Task: estimate the MACE-MPA-0 (machine-learned potential) result for Hf substituting for Ti (Hf(Ti)) in intermetallic Ti3Ir2Sn3 [P-62m] (1 in 9).
Answer: substitution energy -0.1 eV

Task: estimate the BEEF-vdW result for intermetallic Zr2ZnGa3 [R-3m].
Answer: density of states within about 0.4 eV of the Fermi level 0.479 states/eV per atom

Q: What does BLYP give for intermetallic W3MoCr2 [P4/mmm] (remark: doubtful: it includes the strain energy of another functional's geometry)?
A: The formation energy is 0.1 eV/atom.

Q: What does HISS give for As substituting for Te (As(Te)) in magnesium cadmium mercury telluride (Mg2CdHgTe4) [I-4] (1 in 16)?
A: The calculated widest gap near the Fermi level is 1.873 eV and the largest spin moment on one atom is 0.214 μB.

Task: estimate the HSE06 result for intermetallic BaInBi4 [F-43m].
Answer: formation energy -0.3 eV/atom

Task: estimate the HSEsol result for Sc6AlN7 [C2/m].
Answer: calculated band gap 1.1 eV

Q: What does r2SCAN give for Ge substituting for C in Nb2GaC MAX phase [P63/mmc] (1 in 8)?
A: The lattice constant a is 3.196 Å, the lattice constant c is 13.53 Å, the mean distance from the doped site to its 6 nearest neighbours is 2.398 Å and the change in volume per atom is 3.612 %.

Q: What does HSE06 give for MgCu2SiS2Se2 [Fmm2]?
A: The shear modulus (Hill average) is 27.92 GPa, the Young's modulus (Hill average) is 73.85 GPa, the Poisson's ratio (Hill average) is 0.323, the longitudinal speed of sound in a polycrystal is 5.109 km/s, the transverse speed of sound in a polycrystal is 2.615 km/s and the elastic Debye temperature is 319.1 K.

Q: What does PBEsol give for the (11-20) surface of HgP2 [Cm] (10.0 Å film)?
A: The surface energy is 0.5 J/m2.

Task: estimate the vdW-DF-cx result for Bi substituting for Sn (Bi(Sn)) (site 1 of 2) in nickel tin antimonide (Ni15Sn4Sb) [P4/mmm] (25% Bi) (remark: doubtful: the average over energy may be far from the value at the Fermi level itself, and can even change the other way).
Answer: density of states within about 0.4 eV of the Fermi level 0.683 states/eV per atom

Q: What does PBEsol give for Sn8As6SeS [Immm]?
A: The density of states within about 0.4 eV of the Fermi level is 0.437 states/eV per atom, the highest zone-centre vibration of the computed cell is 164.8 cm⁻¹ and the energy of mixing from Sn4As3S and Sn4As3Se in the Cmmm structure is 1.006 meV/atom.

Task: estimate the HISS result for a (10-10) slab of lanthanum rhodium germanide (La2Rh3Ge) [P63/mmc] (4.9 Å film).
Answer: calculated band gap 0.0 eV

Q: What does PBEsol give for CaMg5Pt6 [Cmmm]?
A: The density of states within about 0.4 eV of the Fermi level is 0.240 states/eV per atom, the shear modulus (Hill average) is 57.14 GPa, the Young's modulus (Hill average) is 148.8 GPa, the Poisson's ratio (Hill average) is 0.302, the longitudinal speed of sound in a polycrystal is 4.190 km/s and the transverse speed of sound in a polycrystal is 2.232 km/s.

Task: estimate the r2SCAN result for ZnSnPSb [Cc].
Answer: calculated band gap 0.6 eV

Q: What does PBEsol+SOC give for Au substituting for Ti in Ti2ZnN [P63/mmc] (25% Au)?
A: The density of states within about 0.4 eV of the Fermi level is 0.386 states/eV per atom.

Task: estimate the r2SCAN result for Fe substituting for Zn (Fe(Zn)) (site 3 of 3) in Zn5S2Se3 [Cm] (1 in 15).
Answer: calculated widest gap near the Fermi level 0.798 eV and calculated gap between filled and empty levels 0.798 eV
In the lab, ZnS0.4Se0.6 (alloy, F-43m) shows a band gap of 2.83 eV (film, optical transmittance).

Task: estimate the r2SCAN result for CaMg5Cu2 [Immm].
Answer: lattice constant a 4.186 Å, lattice constant b 8.164 Å, lattice constant c 10.10 Å, density 2.779 g/cm³, mean distance to the nearest neighbour 2.725 Å and mean distance from Cu to its 7 nearest neighbours 2.727 Å

Task: estimate the r2SCAN result for titanium nickel phosphide (Ti2NiP) [P21/m].
Answer: shortest distance between two atoms 2.240 Å

Task: estimate the r2SCAN result for a (001) slab of intermetallic RhGa4 [P-421c] (9.7 Å film).
Answer: mean distance to the nearest neighbour 2.507 Å, distance between the film's outermost nuclei 8.658 Å and shortest distance between two atoms 2.472 Å

Task: estimate the r2SCAN+rVV10 result for BaMnS2O8 [P321].
Answer: largest spin moment on one atom 4.442 μB

Task: estimate the r2SCAN+SOC result for intermetallic Co2PdNi [P-6m2].
Answer: density of states within about 0.2 eV of the Fermi level 0.906 states/eV per atom, largest spin moment on one atom 1.981 μB and largest orbital moment on one atom, in size 0.079 μB

Q: What does revTPSS give for Y4Hf2As5P [Cm]?
A: The density of states within about 0.4 eV of the Fermi level is 0.281 states/eV per atom.

Q: What does HSE06 give for a (10-11) slab of α-titanium (11.0 Å film)?
A: The work function is 3.7 eV.
Measurements on Ti (P63/mmc) find a work function of 4.1 eV (photoelectric).

Task: estimate the r2SCAN+rVV10 result for radium yttrium molybdenum oxide (Ra2YMoO6) [Fm-3m] (remark: doubtful: it includes the strain energy of another functional's geometry).
Answer: formation energy -3.1 eV/atom

Q: What does PBEsol give for CdZn2HgSe3Te [Cm]?
A: The calculated band gap is 0.2 eV.

Task: estimate the HSE06 result for intermetallic Sr2NiPdIn2 [Pmn21] (remark: doubtful: it includes the strain energy of another functional's geometry).
Answer: formation energy -0.5 eV/atom

Task: estimate the PBEsol result for a (010) surface slab of hafnium titanium iridium oxide (Hf2TiIrO8) (about 10 Å thick ({110} on the underlying tetragonal axes), with S for the outermost O).
Answer: mean distance to the nearest neighbour 1.988 Å, height between the outermost atoms 10.62 Å and distance from a replaced site to the nearest atom of the rest of the film 2.245 Å

Task: estimate the HSE06 result for KScSeTe [R3m].
Answer: lattice constant a 4.136 Å, lattice constant c 23.69 Å, density 4.125 g/cm³, mean distance to the nearest neighbour 2.942 Å and shortest distance between two atoms 2.771 Å

Task: estimate the PBEsol result for intermetallic TaFePd14 [P4/mmm].
Answer: lattice constant a 5.491 Å and lattice constant c 7.715 Å

Q: What does PBEsol give for Lu substituting for Zr (Lu(Zr)) (site 2 of 2) in HfZr2SiC4 [P3m1] (12.5% Lu)?
A: The calculated widest gap near the Fermi level is 0.691 eV and the calculated gap between filled and empty levels is 0.000 eV.

Q: What does LDA give for a (0001) slab of intermetallic CaY3 [P63/mmc] (11.4 Å film) (remark: doubtful: it includes the strain energy of another functional's geometry)?
A: The surface energy is 1.1 J/m2.

Q: What does r2SCAN50 give for lead hafnium zirconium oxide (Pb2Hf5ZrO14) [Pm]?
A: The calculated band gap is 7.0 eV.